DFT results

formula	space group	case	method	remark	result	measured
Sc2Te3 (scandium sesquitelluride)	C2/c, #15	under 2 GPa	DFT (r2SCAN)	doubtful: the gap is so narrow that the bands may be crossed or inverted	computed electronic band gap 0.10 eV	-
CdHgMgSe4Zn	I-4, #82	-	LAK	doubtful: it includes the strain energy of another functional's geometry	mixing energy relative to Mg2CdHgSe4 and Zn2CdHgSe4 in the I-42m structure 0.945 meV atom⁻¹	-
Ba3O6Sc2	I4/mmm, #139	-	DFT-PBEsol	-	n_avg (long-wavelength limit, mean over directions) 2.094; linear birefringence (e-ray index minus o-ray index) 0.012	-
GaH4InK2	Amm2, #38	-	DFT-PBEsol	doubtful	static dielectric constant 9.9	-
Co4Ge7Sn	P-43m, #215	-	hybrid DFT (HSE06)	-	formation enthalpy 0.08 eV/atom	-
Al2Pd	Fm-3m, #225	-	DFT-PBEsol	-	lowest q = 0 optical phonon frequency ν_opt (minus sign if imaginary) 242.1 cm-1	-
Ag2CsKO4	C2, #5	-2% (001) biaxial strain	SCAN+rVV10	-	mean atomic volume 21.4 A^3/atom	-
Ga2In2STe5	Cm, #8	-	rVV10	-	mean atomic volume 31.8 A^3/atom	-
Mo4Nb3W2	P-3m1, #164	-	hybrid DFT (HSE06)	-	computed electronic band gap 0.00 eV	-
B2 MnZn	Pm-3m	-	HISS	-	computed electronic band gap 0.00 eV	-
AuCl7PbSn	P1, #1	-	PET-MAD-S 1.6 (machine-learned potential)	-	lowest q = 0 optical phonon frequency ν_opt (minus sign if imaginary) 32.47 cm-1	-
SnWMoSe6	Cm	-	rVV10	-	mean atomic volume 23.7 A^3/atom	-
Cd5Te6Zn	R3, #146	-	MACE-MPA-0+D3(BJ) (machine-learned potential)	-	formation enthalpy -0.36 eV/atom	-
AgGaMgSe3	Cm, #8	-	DFT-PBEsol	doubtful: the gap is so narrow that the bands may be inverted	effective mass of electrons 0.08 m0	-
Ag2Cu3Pt	P-3m1, #164	-	hybrid DFT (HSE06)	-	formation enthalpy -0.01 eV/atom	-
BaF2Mg	R-3m, #166	-	SOGGA	-	mean atomic volume 22.9 A^3/atom	-
Cl3CsK2	P-3m1, #164	in the CsK2Br3 lattice	DFT-PBEsol	-	lowest q = 0 optical phonon frequency ν_opt (minus sign if imaginary) 38.10 cm-1	-
rock-salt cadmium monoxide	-	-2.4% strain along the [001] axis, no transverse cell relaxation	DFT-PBEsol	without LO-TO splitting	top zone-centre optical mode 320 cm-1	unstrained CdO (rocksalt, Fm-3m): highest zone-centre phonon = 262 cm⁻¹ (infrared measurements)
CuPdSi2	P4/mmm, #123	-	SCAN+rVV10	doubtful	Fermi velocity averaged over the Fermi surface 8.074 10⁵ m/s	-
Ir3Zn	I4/mmm	-	PET-OMat-S (machine-learned potential)	-	elastic stiffness c44 156.7 GPa; polycrystalline Poisson's ratio ν (Hill average) 0.302; polycrystalline P-wave velocity 4.789 km s⁻¹; aggregate shear-wave velocity VS 2.552 km s⁻¹; θD from elastic constants 349.4 K	-
CuPt-ordered AsIn2Sb	-	-	DFT-PBEsol	-	elastic stiffness c44 20.06 GPa; polycrystalline Poisson's ratio ν (Hill average) 0.298; calculated Vickers hardness (empirical relation) 3.382 GPa; polycrystalline P-wave velocity 3.716 km s⁻¹; aggregate shear-wave velocity VS 1.993 km s⁻¹; θD from elastic constants 210.1 K	-
TiRh7	Fm-3m	-	DFT (r2SCAN)	-	electron-phonon coupling constant λ 0.381; mean free path le of conduction electrons at 300 K 7.492 nm	-
MgO4Te	I-4, #82	-	SevenNet-0 (machine-learned potential)	-	polycrystalline shear modulus in the Voigt-Reuss-Hill approximation 7.09 GPa; VRH Young's modulus 16.95 GPa; elastic stiffness c11 25.43 GPa; elastic stiffness c12 -2.98 GPa; elastic stiffness c13 6.08 GPa; elastic stiffness c33 14.48 GPa	-
CuTaAl6	P4/mmm	on the lattice of TiTaAl6	hybrid DFT (HSE06)	-	computed electronic band gap 0.00 eV	-
CoPd3	P4/mmm, #123	+1% (001) biaxial strain	DFT-PBEsol	-	cell parameter a 2.723 Å; unit cell dimension c 7.414 Å; mass density 11.42 g/cm^3; avg. NN distance rNN 2.612 Å; shortest Co nearest-neighbour distance 2.575 Å; largest Co–ligand distance in the first coordination shell 2.723 Å	-
Ag2HgCl3I	P1	-	DFT (r2SCAN)	-	lowest q = 0 optical phonon frequency ν_opt (minus sign if imaginary) 18.24 cm-1; mean electronic dielectric constant ε∞ 3.891; n_avg (long-wavelength limit, mean over directions) 1.973	-
CsBrCl2	P63/mmc	-	PBEsol+D4	-	mean electronic dielectric constant ε∞ 2.475; n_avg (long-wavelength limit, mean over directions) 1.573; linear birefringence (e-ray index minus o-ray index) 0.432	-
AsIn4P2Sb	R3m, #160	-	DFT-PBEsol	without LO-TO splitting	top zone-centre optical mode 310 cm-1	-
Na2O4Rb2Th	C2/m, #12	-	hybrid DFT (HSE06)	-	computed Eg (direct) 3.370 eV	-
HfHgI6	R-3, #148	-	DFT (r2SCAN)	-	mean atomic volume 38.7 A^3/atom	-
AsSc4Te3	Cmmm, #65	in the La4AsTe3 lattice	DFT (LDA)	-	electronic DOS in a window of about ±0.2 eV centered on the Fermi energy 0.818 states/eV per atom	-
NbPS	Immm	-	PBEsol+SOC	-	electronic DOS in a window of about ±0.2 eV centered on the Fermi energy 0.586 states/eV per atom	-